Simulation summary

Compound  Symmetry  Case  Functional  Remark  Calculated E<sub>g</sub>^dir [eV]  observed
MgBe<sub>2</sub>As<sub>2</sub>  P-3m1  -  HSE06@PBE  -  3.145  -
Ga4SeS3  -  sheet, +1.6% uniaxial strain in its plane, at right angles to a shortest lattice vector, other dimensions held  HSE06@PBE  -  3.024  -
ordered Hf<sub>0.5</sub>Zr<sub>0.5</sub>O<sub>2</sub>  Cmmm  uniaxial [001] strain of +1%  LAK  -  4.136  -
Zn<sub>4</sub>GeSiO<sub>8</sub>  P3m1  -  PBE  -  2.009  -
CuGaSSe  Cc  P = 8 GPa  GLLB-SC  -  2.119  CuGaSSe (I-42d) at ambient pressure: optical gap 1.92 eV (temperature not clearly stated, probably 77 K, absorption)
BaCaHf<sub>2</sub>O<sub>6</sub>  P4/mmm  -  PBEsol  -  3.641  -
ordered Zr<sub>0.5</sub>Ti<sub>0.5</sub>O<sub>2</sub>  P-4m2  P = 10 GPa  PBE  -  2.479  Zr0.5Ti0.5O2 (alloy, Pbcn) at ambient pressure: band gap 3.65 eV (diffuse reflectance at room temperature)
ZnS  P63mc  started as P63mc (form 1)  MS2  -  2.602  ZnS (sphalerite, F-43m): band gap 3.6 eV
tetragonal hafnium dioxide  -  ε<sub>biax</sub> = +2% in the (001) plane, all other strains zero  HSE06@PBE  -  6.366  unstrained HfO2 (phase not stated): smallest direct gap 5.9 eV
Ga<sub>3</sub>PAs<sub>2</sub>  I-4m2  -  GW (G0W0@PBEsol)  -  1.334  -
ScInGaAlO<sub>6</sub>  R3  -  GW (G0W0@PBE)  -  4.809  -
Bi<sub>3</sub>SbTe<sub>6</sub>  -  two-dimensional (2D) nanosheet  PBEsol  -  1.142  -
NaCl-type caesium bromide  -  -  PBE+D3(BJ)  -  4.399  CsBr (Pm-3m): band gap 7.3 eV
Sr<sub>2</sub>TiSnO<sub>6</sub>  P4/mmm  P = 2.5 GPa  vdW-DF-cx  -  3.137  -
ZrSiO4  Imm2  +1.2% shear strain between [100] and [001]  PBE  -  4.875  -
ScBiAl<sub>2</sub>O<sub>6</sub>  R3  -  GW (G0W0@PBE)  -  4.436  -
sodium phosphate dibasic  P2<sub>1</sub>  uniaxial [010] strain of +1%  HSE06@PBE  -  6.862  -
Hf<sub>2</sub>ZrS<sub>2</sub>Se<sub>4</sub>  -  two-dimensional (2D) nanosheet, uniaxially strained in-plane by +0.75%, normal to a shortest lattice vector  HSE06@PBE  -  2.469  -
WMoS4  -  sheet, +1.5% uniaxial strain in its plane, at right angles to a shortest lattice vector  r2SCAN  -  1.749  -
InSbTe<sub>3</sub>  -  two-dimensional (2D) nanosheet  HSE06  -  1.458  -
indium(II) sulfide  Pnnm  -  PBEsol  -  1.485  smallest direct gap 2.45 eV (single crystal, 290 K, electroreflectance)
zinc-blende hafnium monocarbide  -  -  PBEsol  -  0.186  -
HfSn3S8  C2/m  +1% biaxial strain in the (100) plane  r2SCAN+D3(BJ)  -  1.292  -
GaN  P63/mmc  -  HSE06@PBE  -  2.833  GaN (wurtzite, P63mc): band gap 3.39 eV (298 K)
potassium metaantimonate  Pnma  (100) in-plane biaxial strain of +2.4%  HSE06@PBE  doubtful: a single step from semilocal orbitals may not be sound here  0.488  -
W4S5Se3  Cm  -  PBE+D3(BJ)  -  1.185  -
Zr<sub>2</sub>GeSiO<sub>8</sub>  I-4  -  mBJ  -  5.305  -
ordered PbS<sub>0.5</sub>Se<sub>0.5</sub>  Pmm2  -  PBEsol0  -  1.481  PbS0.5Se0.5 (alloy, Fm-3m): band gap 0.33 eV (300 K)
rock-salt lead(II) telluride  -  -  LDA  -  0.557  smallest direct gap 0.32 eV (rocksalt, 300 K)
In3AlN4  P3m1  -  PBE  -  0.174  -
6H-SiC  P63mc  -  GFN1-xTB (tight binding)  -  2.961  SiC (3C, F-43m): smallest direct gap 5.8 eV (X5v-X1c critical point transition, assigned with band calculation, reflectivity)
ferroelectric lithium metatantalate  R3c  ε<sub>biax</sub> = +2.4% in the (0001) plane, all other strains zero  PBE  -  3.718  unstrained LiTaO3 (R3c): smallest direct gap 4.9 eV (298 K)